Calculated properties

When PdCo3Fe4 (P4/mmm, tetragonal) (P4/mmm-type order, 33% pairs of dissimilar atoms) is calculated with PBEsol, the magnetic moment per atom is 2.13 μB per atom. We ran rev-vdW-DF2 on NiPSe3 (R3, rhombohedral) and found that its magnetic moment per atom is 0.00 μB per atom. We ran PBE on Ni3VLi3O8 (R-3m, rhombohedral) and found that its magnetic moment per atom is 0.27 μB per atom. We ran PBEsol on Mn2SSe (P3m1, trigonal) (remark: not the ground state) and found that its magnetic moment per atom is 2.45 μB per atom. When a sheet of VMoSe2Te2 is calculated with PBE, the magnetic moment per atom is 0.15 μB per atom. When a sheet of NiO8Cl2 (+1% biaxial strain in its plane) is calculated with PBEsol, the magnetic moment per atom is 0.18 μB per atom. We ran r²SCAN on Fe2CaGe2O8 (P-3, trigonal) and found that its magnetic moment per atom is 0.00 μB per atom. When CoO (P42/mmc, tetragonal) is calculated with r²SCAN, the magnetic moment per atom is 0.19 μB per atom. When spinel Cr2FeS4 (Fd-3m, cubic) (at 2 GPa) is calculated with PBE, the magnetic moment per atom is 0.29 μB per atom. Experimentally, Cr2FeS4 (normal spinel, Fd-3m) at ambient pressure has a saturation moment per atom of 0.2686 μB (single crystal, 4.2 K, SQUID magnetometry). When an isolated sheet of AlGaMnS4 (uniaxial strain ε_yy = +1.5%, y in-plane and ⊥ shortest lattice vector) is calculated with PBE, the magnetic moment per atom is 0.64 μB per atom. When Al3In2CuO8 (Cm, monoclinic) (ε_biax = +0.8% in the (001) plane) is calculated with PBE, the magnetic moment per atom is 0.01 μB per atom. When Cu4Ni3 (I4/mmm, tetragonal) is calculated with LDA, the magnetic moment per atom is 0.11 μB per atom. We ran PBE on Ga2Ni3Lu (P-62m, hexagonal) and found that its magnetic moment per atom is 0.00 μB per atom. When TiNbHf2O8 (P-4m2, tetragonal) (fixed Hf2GeTiO8 cell) is calculated with PBE, the magnetic moment per atom is 0.03 μB per atom. We ran LAK on MnP-type FeAs (Pnma) (+1.5% biaxial strain in the (100) plane) and found that its magnetic moment per atom is 0.00 μB per atom. We ran PBE on EuSr3Si8 (R32, rhombohedral) and found that its magnetic moment per atom is 0.57 μB per atom. When CrWO4 (P-421m, tetragonal) (ε_biax = +1.5% in the (110) plane) is calculated with PBEsol, the magnetic moment per atom is 0.00 μB per atom. When Ni2PdCo2 (R-3m, rhombohedral) is calculated with r²SCAN, the magnetic moment per atom is 1.12 μB per atom. When MnCo (R-3m) (+2% uniaxial strain along [11-20]) is calculated with PBE (remark: doubtful), the magnetic moment per atom is 0.42 μB per atom. We ran PBE on CrAgS2 (C2/m, monoclinic) and found that its magnetic moment per atom is 0.00 μB per atom. When Co2La2O3Se2 (I4/mmm, tetragonal) (moments aligned ferromagnetically) is calculated with PBEsol, the magnetic moment per atom is 0.62 μB per atom. We ran r²SCAN on Rb3MnF7 (P4/mbm) and found that its magnetic moment per atom is 0.27 μB per atom. We ran PBE on TiNbCo6 (P63/mmc) and found that its magnetic moment per atom is 0.57 μB per atom. We ran PBE on CoPtFe2 (Pmmm, orthorhombic) (fixed Fe2PtPd cell) and found that its magnetic moment per atom is 1.90 μB per atom. We ran r²SCAN on Pb2NiWO6 (I4/m) and found that its magnetic moment per atom is 0.20 μB per atom. When Cu2CdMgO4 (Pm, monoclinic) (sheared by +2.4% between the [010] and [100] axes) is calculated with PBEsol, the magnetic moment per atom is 0.14 μB per atom. When FePtNi2 (Cmmm) is calculated with PBEsol, the magnetic moment per atom is 1.10 μB per atom. We ran r²SCAN on Ru2LaKO6 (P4/mmm, tetragonal) and found that its magnetic moment per atom is 0.40 μB per atom. We ran PBE on Pt3Co5Ni2 (P3m1, trigonal) and found that its magnetic moment per atom is 1.09 μB per atom. We ran PBE on a sheet of HfVSe2Te2 (on the lattice of HfTaSe2Te2) and found that its magnetic moment per atom is 0.23 μB per atom. When CuNiRh (I4mm, tetragonal) (ε_biax = +1% in the (001) plane) is calculated with PBE, the magnetic moment per atom is 0.46 μB per atom. When Fe3Sn (Pm-3m) is calculated with PBEsol, the magnetic moment per atom is 1.63 μB per atom. In the lab, Fe3Sn (P63/mmc) shows a saturation moment per atom of 1.7 μB (single crystal, 2 K, SQUID magnetometry).